First-principles data

Be2P4SiSn in I-4, #82 was studied in PBEsol, where its volume per atom equals 17.9 Å³/atom.

Sn2OFBr in Cmme was studied in LDA, where its hole conductivity effective mass (directional harmonic mean) equals 1.148 mₑ.

mercury selenide (HgSe) in Pnma, #62 ((100) plane strained biaxially by -2.25%, remaining dimensions unchanged) was studied in PET-OMAD-S+D3(BJ) (machine-learned potential) (remark: doubtful: it relaxed to a cell whose proportions differ from the given one's by over 8%; without LO-TO splitting), where its ω_max(Γ) equals 204 cm-1. Experiment gives unstrained HgSe (F-43m) a highest zone-centre phonon of 133 cm⁻¹ (90 K, Raman scattering).

Ba2CaAl2As4 in C2/m was studied in r2SCAN, where its formation enthalpy equals -1.17 eV/atom.